* Mg4La4CdHg3In4 in P-43m, cubic, at the lattice parameters of Mg4La4Zn3CdIn4: HSE06 (remark: doubtful: differences from other cells or methods may come from unequal k-meshes, smearings or other settings) isotropic shear modulus μ (Hill approximation) 16.40 GPa, isotropic Young's modulus in the Voigt–Reuss–Hill (VRH) scheme 45.21 GPa, C11 76.60 GPa, C12 54.30 GPa, C44 21.25 GPa
* FeCo2Pd5 in Cmmm, orthorhombic: SevenNet-0 (machine-learned potential) isotropic shear modulus μ (Hill approximation) 48.53 GPa, isotropic Young's modulus in the Voigt–Reuss–Hill (VRH) scheme 132.2 GPa, polycrystalline Poisson's ratio ν (Hill average) 0.362, longitudinal acoustic velocity (polycrystalline average) 4.653 km/s, transverse wave speed cT in a polycrystalline solid 2.166 km/s, Debye temperature from elastic wave velocities 300.1 K
* Ti4Fe5Ga in P4/mmm, tetragonal: PET-OMat-S (machine-learned potential) isotropic shear modulus μ (Hill approximation) 95.41 GPa, isotropic Young's modulus in the Voigt–Reuss–Hill (VRH) scheme 242.3 GPa, C11 330.2 GPa, C12 99.02 GPa, C13 94.29 GPa, C33 344.2 GPa
* Hf2Co2Zn in Immm: SevenNet-l3i5 (machine-learned potential) isotropic shear modulus μ (Hill approximation) 34.85 GPa, isotropic Young's modulus in the Voigt–Reuss–Hill (VRH) scheme 97.42 GPa, polycrystalline Poisson's ratio ν (Hill average) 0.398, longitudinal acoustic velocity (polycrystalline average) 4.227 km/s, transverse wave speed cT in a polycrystalline solid 1.742 km/s, Debye temperature from elastic wave velocities 234.8 K
* Sn3ZnTe4 in R-3m, rhombohedral: PET-MAD-S 1.6 (machine-learned potential) isotropic shear modulus μ (Hill approximation) 11.53 GPa, isotropic Young's modulus in the Voigt–Reuss–Hill (VRH) scheme 31.66 GPa, C11 51.69 GPa, C12 39.79 GPa, C13 30.55 GPa, C33 66.87 GPa
* NaHgTe in C2/m, monoclinic: PET-MAD-S 1.6 (machine-learned potential) (remark: doubtful: it relaxed to a cell whose proportions differ from the given one's by over 8%) isotropic shear modulus μ (Hill approximation) 4.64 GPa, isotropic Young's modulus in the Voigt–Reuss–Hill (VRH) scheme 12.22 GPa, polycrystalline Poisson's ratio ν (Hill average) 0.316, longitudinal acoustic velocity (polycrystalline average) 1.732 km/s, transverse wave speed cT in a polycrystalline solid 0.898 km/s, Debye temperature from elastic wave velocities 92.58 K
* TaCo2Al5 in I4/mmm, tetragonal: MACE-MPA-0 (machine-learned potential) isotropic shear modulus μ (Hill approximation) 94.41 GPa, isotropic Young's modulus in the Voigt–Reuss–Hill (VRH) scheme 234.3 GPa, C11 250.7 GPa, C12 91.70 GPa, C13 105.7 GPa, C33 250.2 GPa
* CaSO3 in P21/c, monoclinic: MACE-MPA-0 (machine-learned potential) isotropic shear modulus μ (Hill approximation) 31.71 GPa, isotropic Young's modulus in the Voigt–Reuss–Hill (VRH) scheme 81.60 GPa, polycrystalline Poisson's ratio ν (Hill average) 0.287, longitudinal acoustic velocity (polycrystalline average) 6.111 km/s, transverse wave speed cT in a polycrystalline solid 3.341 km/s, Debye temperature from elastic wave velocities 459.7 K
* Na3InCl6 in R-3: WC isotropic shear modulus μ (Hill approximation) 9.68 GPa, isotropic Young's modulus in the Voigt–Reuss–Hill (VRH) scheme 25.11 GPa, C11 31.93 GPa, C12 14.78 GPa, C13 14.28 GPa
* VRu2Zn in Fm-3m, cubic: MACE-MPA-0 (machine-learned potential) isotropic shear modulus μ (Hill approximation) 91.36 GPa, isotropic Young's modulus in the Voigt–Reuss–Hill (VRH) scheme 242.1 GPa, C11 338.6 GPa, C12 177.0 GPa, C44 99.18 GPa, polycrystalline Poisson's ratio ν (Hill average) 0.325
* SnO2 in Pbca, orthorhombic: r2SCAN isotropic shear modulus μ (Hill approximation) 80.06 GPa, isotropic Young's modulus in the Voigt–Reuss–Hill (VRH) scheme 209.5 GPa, polycrystalline Poisson's ratio ν (Hill average) 0.308, longitudinal acoustic velocity (polycrystalline average) 6.629 km/s, transverse wave speed cT in a polycrystalline solid 3.490 km/s, Debye temperature from elastic wave velocities 498.1 K; vs expt.: SnO2 (P42/mnm): shear modulus 98 GPa (polycrystal, ultrasonic), Young's modulus 233 GPa, Poisson's ratio 0.29 (298 K), longitudinal speed of sound 6.91 km/s (polycrystal, ultrasonic), transverse speed of sound 3.75 km/s (polycrystal, ultrasonic); SnO2 (rutile, P42/mnm): Debye temperature 563 K
* Ba2PbWO6 in C2/m, monoclinic: optB88-vdW isotropic shear modulus μ (Hill approximation) 27.27 GPa, isotropic Young's modulus in the Voigt–Reuss–Hill (VRH) scheme 75.45 GPa, polycrystalline Poisson's ratio ν (Hill average) 0.384, longitudinal acoustic velocity (polycrystalline average) 4.344 km/s, transverse wave speed cT in a polycrystalline solid 1.887 km/s
* MoInO4 in Cmmm, orthorhombic: PBEsol isotropic shear modulus μ (Hill approximation) 79.63 GPa, isotropic Young's modulus in the Voigt–Reuss–Hill (VRH) scheme 210.6 GPa, largest single-site spin moment (m_max) 0.869 μ_B, polycrystalline Poisson's ratio ν (Hill average) 0.323, longitudinal acoustic velocity (polycrystalline average) 6.935 km/s, transverse wave speed cT in a polycrystalline solid 3.549 km/s
* LiPS in P21/m, monoclinic: rev-vdW-DF2 isotropic shear modulus μ (Hill approximation) 20.12 GPa, isotropic Young's modulus in the Voigt–Reuss–Hill (VRH) scheme 50.77 GPa, polycrystalline Poisson's ratio ν (Hill average) 0.262
* NaHgF3 in R3c, rhombohedral: PET-MAD-S 1.6 (machine-learned potential) isotropic shear modulus μ (Hill approximation) 13.23 GPa, isotropic Young's modulus in the Voigt–Reuss–Hill (VRH) scheme 35.89 GPa, C11 75.62 GPa, C12 48.50 GPa, C13 32.31 GPa, C33 38.24 GPa
* NbFe2Si in Fm-3m, cubic: SevenNet-0 (machine-learned potential) isotropic shear modulus μ (Hill approximation) 51.74 GPa, isotropic Young's modulus in the Voigt–Reuss–Hill (VRH) scheme 146.0 GPa, C11 324.2 GPa, C12 246.6 GPa, C44 62.72 GPa, polycrystalline Poisson's ratio ν (Hill average) 0.411
* BeNa2GeO4 in I-4, tetragonal, at the lattice parameters of BeAg2GeO4: PBEsol isotropic shear modulus μ (Hill approximation) 43.32 GPa, isotropic Young's modulus in the Voigt–Reuss–Hill (VRH) scheme 110.3 GPa, C11 153.8 GPa, C12 46.98 GPa, C13 64.78 GPa
* CaFeSb2O6 in R3, rhombohedral: MACE-MPA-0 (machine-learned potential) isotropic shear modulus μ (Hill approximation) 33.23 GPa, isotropic Young's modulus in the Voigt–Reuss–Hill (VRH) scheme 88.30 GPa, C11 183.3 GPa, C12 105.6 GPa, C13 67.77 GPa, C33 69.71 GPa
* Cd2NiC10N4O8H14Cl4 in P-1, triclinic: HSE06 isotropic shear modulus μ (Hill approximation) 8.12 GPa, isotropic Young's modulus in the Voigt–Reuss–Hill (VRH) scheme 21.06 GPa, largest single-site spin moment (m_max) 1.751 μ_B, polycrystalline Poisson's ratio ν (Hill average) 0.297, longitudinal acoustic velocity (polycrystalline average) 3.536 km/s, transverse wave speed cT in a polycrystalline solid 1.901 km/s
* MgGeO3 in P21/m, monoclinic: MACE-MPA-0+D3(BJ) (machine-learned potential) isotropic shear modulus μ (Hill approximation) 33.28 GPa, isotropic Young's modulus in the Voigt–Reuss–Hill (VRH) scheme 84.89 GPa, polycrystalline Poisson's ratio ν (Hill average) 0.276
* WPdSi in Pnma, on the lattice of TiPdSi: MACE-MPA-0 (machine-learned potential) isotropic shear modulus μ (Hill approximation) 39.30 GPa, isotropic Young's modulus in the Voigt–Reuss–Hill (VRH) scheme 106.6 GPa, polycrystalline Poisson's ratio ν (Hill average) 0.356, longitudinal acoustic velocity (polycrystalline average) 3.854 km/s, transverse wave speed cT in a polycrystalline solid 1.822 km/s, Debye temperature from elastic wave velocities 248.1 K
* Cs2CdPbO4 in P1, triclinic: MACE-MPA-0 (machine-learned potential) isotropic shear modulus μ (Hill approximation) 26.17 GPa, isotropic Young's modulus in the Voigt–Reuss–Hill (VRH) scheme 69.25 GPa, Γ-point frequency of the computational cell's topmost phonon branch 466.7 cm-1, energy per atom referenced to the P2/m atomic arrangement 10.96 meV per atom, polycrystalline Poisson's ratio ν (Hill average) 0.323, longitudinal acoustic velocity (polycrystalline average) 3.741 km/s
* Mg2SnS4 in I-42m, tetragonal: r2SCAN isotropic shear modulus μ (Hill approximation) 14.18 GPa, isotropic Young's modulus in the Voigt–Reuss–Hill (VRH) scheme 36.97 GPa, C11 41.22 GPa, C12 21.16 GPa, C13 29.39 GPa
* Sr4In6O12S in I-43m: PBEsol isotropic shear modulus μ (Hill approximation) 12.67 GPa, isotropic Young's modulus in the Voigt–Reuss–Hill (VRH) scheme 35.74 GPa, C11 76.79 GPa, C12 60.67 GPa, C44 17.17 GPa
* SrZnBiH in P3m1, trigonal: PBEsol isotropic shear modulus μ (Hill approximation) 29.32 GPa, isotropic Young's modulus in the Voigt–Reuss–Hill (VRH) scheme 71.75 GPa, C11 102.8 GPa, C12 31.67 GPa, C13 21.35 GPa
* Be3CdZn3S7 in R3m, rhombohedral: PET-OMAD-S (machine-learned potential) isotropic shear modulus μ (Hill approximation) 34.21 GPa, isotropic Young's modulus in the Voigt–Reuss–Hill (VRH) scheme 89.64 GPa, C11 128.0 GPa, C12 51.16 GPa, C13 46.71 GPa, C33 166.6 GPa
* TiNi5 in F-43m, cubic: SevenNet-l3i5 (machine-learned potential) isotropic shear modulus μ (Hill approximation) 75.18 GPa, isotropic Young's modulus in the Voigt–Reuss–Hill (VRH) scheme 203.2 GPa, C11 307.8 GPa, C12 188.4 GPa, C44 87.70 GPa, polycrystalline Poisson's ratio ν (Hill average) 0.352
* RhCu7 in Fm-3m, cubic: GFN1-xTB (tight binding) isotropic shear modulus μ (Hill approximation) 24.69 GPa, isotropic Young's modulus in the Voigt–Reuss–Hill (VRH) scheme 67.68 GPa, C11 105.9 GPa, C12 77.62 GPa, C44 35.88 GPa, polycrystalline Poisson's ratio ν (Hill average) 0.370
* MnNi3Co2 in Amm2, orthorhombic: MEAM (force field) isotropic shear modulus μ (Hill approximation) 80.72 GPa, isotropic Young's modulus in the Voigt–Reuss–Hill (VRH) scheme 211.9 GPa, polycrystalline Poisson's ratio ν (Hill average) 0.312, longitudinal acoustic velocity (polycrystalline average) 5.861 km/s, transverse wave speed cT in a polycrystalline solid 3.061 km/s, Debye temperature from elastic wave velocities 455.6 K
* TlInF6 in R-3, rhombohedral: r2SCAN isotropic shear modulus μ (Hill approximation) 17.58 GPa, isotropic Young's modulus in the Voigt–Reuss–Hill (VRH) scheme 43.25 GPa, C11 40.48 GPa, C12 6.51 GPa, C13 28.25 GPa
* MoSn4 in I-42m: PET-OMat-S (machine-learned potential) isotropic shear modulus μ (Hill approximation) 31.92 GPa, isotropic Young's modulus in the Voigt–Reuss–Hill (VRH) scheme 84.10 GPa, C11 95.98 GPa, C12 58.08 GPa, C13 62.78 GPa, C33 147.8 GPa
* AgCu7 in P2/m, monoclinic: PET-OMat-S (machine-learned potential) isotropic shear modulus μ (Hill approximation) 40.48 GPa, isotropic Young's modulus in the Voigt–Reuss–Hill (VRH) scheme 110.2 GPa, polycrystalline Poisson's ratio ν (Hill average) 0.361, longitudinal acoustic velocity (polycrystalline average) 4.529 km/s, transverse wave speed cT in a polycrystalline solid 2.110 km/s, Debye temperature from elastic wave velocities 303.8 K